First-principles data

Within PBEsol, NbVAu2 intermetallic (#123) ((110) plane strained biaxially by +0.75%) is found to have a density of electronic states g(E) within roughly 0.2 eV on either side of the Fermi level of 1.102 states/eV per atom, a mean Fermi velocity ⟨vF⟩ of 3.546 10⁵ m/s, a ΔE vs. the undeformed cell of 1.915 meV/atom and an average in-plane stress (tensile positive) of 2.410 GPa.
L21 AlCo2Ta ((001) plane strained biaxially by -2.25%) was studied in TASK, where its density of electronic states g(E) within roughly 0.2 eV on either side of the Fermi level equals 0.191 states/eV per atom, its mean Fermi velocity ⟨vF⟩ equals 4.969 10⁵ m/s, its near-EF spin polarization equals 99.82 % and its largest on-site spin moment equals 1.228 μB. As measured, unstrained AlCo2Ta (Fm-3m) has an ordered moment of 0.75 μB (for Co).
Within HSE06, ordered W0.75Mo0.25C (#35) is found to have a density of electronic states g(E) within roughly 0.2 eV on either side of the Fermi level of 0.115 states/eV per atom.
Within HSE06, Cu3Ni (Fm-3m) is found to have a density of electronic states g(E) within roughly 0.2 eV on either side of the Fermi level of 0.259 states/eV per atom and a mean Fermi velocity ⟨vF⟩ of 8.578 10⁵ m/s.
HfSe (hafnium selenide) (#216) was studied in SCAN, where its density of electronic states g(E) within roughly 0.2 eV on either side of the Fermi level equals 1.359 states/eV per atom and its mean Fermi velocity ⟨vF⟩ equals 2.994 10⁵ m/s.
Ni3SnN (nickel tin nitride) (#221) was studied in LDA, where its density of electronic states g(E) within roughly 0.2 eV on either side of the Fermi level equals 0.764 states/eV per atom.
Within optB88-vdW, TiTaN2 (titanium tantalum nitride) (#164) is found to have a density of electronic states g(E) within roughly 0.2 eV on either side of the Fermi level of 0.569 states/eV per atom and a mean Fermi velocity ⟨vF⟩ of 3.386 10⁵ m/s.
Within vdW-DF3-opt1, Sc2FeCuCo4C2 (I4/mmm) (at 2 GPa) is found to have a density of electronic states g(E) within roughly 0.2 eV on either side of the Fermi level of 0.580 states/eV per atom.
Within PBEsol, Cu4Ag4Ge (copper silver germanide) (#139) (remark: doubtful) is found to have a density of electronic states g(E) within roughly 0.2 eV on either side of the Fermi level of 0.258 states/eV per atom.
TiPdAu intermetallic (#107) ((110) plane strained biaxially by -1.5%) was studied in MS0, where its density of electronic states g(E) within roughly 0.2 eV on either side of the Fermi level equals 0.395 states/eV per atom, its mean Fermi velocity ⟨vF⟩ equals 4.474 10⁵ m/s, its ΔE vs. the undeformed cell equals 9.702 meV/atom and its average in-plane stress (tensile positive) equals -6.699 GPa.
Nb3TaAsSb3 (#25) was studied in r²SCAN, where its density of electronic states g(E) within roughly 0.2 eV on either side of the Fermi level equals 0.224 states/eV per atom.
Within revTPSS, Sr2RuRhGe2 (P-4m2) is found to have a density of electronic states g(E) within roughly 0.2 eV on either side of the Fermi level of 0.579 states/eV per atom.